Calculated properties

According to DD-RSH-CAM with spin-orbit coupling, B1 N5 Sr2 in No. 10 has a computed band gap of 3.19 eV.

At the r2SCAN+rVV10 level, Cs1 Cu2 I3 in No. 63 shows a density of 5.19 g/cm³, an energy above competing phases of 10 meV/atom and a cohesive energy of 2.96 eV/atom. In experiments on it, the density is 5.01 g/cm³ (single crystal).

According to DFT (PBE), Al1 Ce1 Ni1 in No. 189 has a volume of 18.6 Å³ per atom.

According to DFT (PBE), ThNiSn in F-43m has a volume of 23.8 Å³ per atom. When it is measured, the volume is 23.31 Å³/atom (diffraction).